Calculated properties

In experiments on Ge0.8Si0.2 (hexagonal (lonsdaleite, 2H) random alloy, P63/mmc), the band gap is 0.57 eV (nanostructure, 4 K, photoluminescence). monoclinic ordered Ge0.8Si0.2(100) [C2/m, no. 12] (H-terminated 17.2 Å slab) was studied in vdW-DF, where its calculated Eg (direct) equals 1.126 eV.

B2 CoGa [Pm-3m, no. 221] was studied in PBEsol, where its DOS near EF (about ±0.2 eV) equals 0.645 states/eV per atom and its average Fermi velocity equals 2.635 10⁵ m/s.

zinc-blende gallium nitride(110) [F-43m, no. 216] (film thickness 11.3 Å) was studied in PET-OMAD-S (machine-learned potential), where its surface energy γ equals 1.89 J/m².

orthorhombic AlGaSbBi [I212121, no. 24] was studied in PBEsol+D3(BJ) (remark: doubtful: it includes the strain energy of another functional's geometry), where its ΔHf equals 0.07 eV per atom.

The (11-20) surface of MgZnO2 [P3m1] (6.5 Å film) was studied in PBE, where its IP equals 5.41 eV.

Within r2SCAN, G-phase MnAl12(001) (film thickness 11.1 Å) is found to have a mean NN distance of 2.604 angstrom, a vertical distance between the film's topmost and bottommost nuclei of 9.962 angstrom and a smallest interatomic separation of 2.528 angstrom.

A neutral Si-on-C antisite (site 1 of 3) in Si3C [P3m1] (36-atom cell) was studied in PBE, where its DOS near EF (about ±0.4 eV) equals 0.175 states/eV per atom.

Within r2SCAN, tetragonal LaPb3 [P4/mmm, no. 123] ((001) biaxial strain, ε∥ = +1%) is found to have a DOS near EF (about ±0.4 eV) of 0.569 states/eV per atom.

Within PBE, rhombohedral AlGa3P2As2 [R3m, no. 160] is found to have a highest Gamma-point phonon wavenumber of the calculated cell of 422.8 cm^-1.

A neutral molybdenum vacancy (VMo) (next to 2 S, 2 Se and 2 Te) in a sheet of Mo3SSe3Te2 (27-atom host supercell, chemical potentials taken from the elemental phases) was studied in MACE-MPA-0 (machine-learned potential), where its ΔEf equals 3.20 eV.

Within SevenNet-0 (machine-learned potential), phosphorus at the germanium position (PGe) in tetragonal ordered Sn0.25Si0.25Ge0.5 [P-4m2, no. 115] (sublattice concentration 1/16) is found to have a substitution energy of -0.15 eV.

When Ag (Fm-3m) is measured, the work function is 4.52 eV. Within LDA, 4H-silver(0001) (film thickness 11.7 Å) is found to have an E_vac − EF of 4.88 eV.

Within r2SCAN, germanium at the gallium position (GeGa) in orthorhombic GaAlAsSb [Pmm2, no. 25] (sublattice concentration 1/8) is found to have a calculated electronic gap between occupied and empty levels of 0.000 eV.

Within PBEsol, Mo4S7Se [P3m1] (remark: doubtful: it includes the strain energy of another functional's geometry) is found to have a ΔHf of -0.94 eV per atom.

Within PBE, tetragonal ordered Rb0.5K0.5Cl(110) [P4/mmm, no. 123] (film thickness 16.4 Å) is found to have a mean NN distance of 3.228 angstrom, a vertical distance between the film's topmost and bottommost nuclei of 13.26 angstrom and a smallest interatomic separation of 3.156 angstrom.

Within PBE0@PBE, orthorhombic Mg2CdO3(010) [Immm, no. 71] (film thickness 6.7 Å) is found to have a calculated Eg (direct) of 3.961 eV.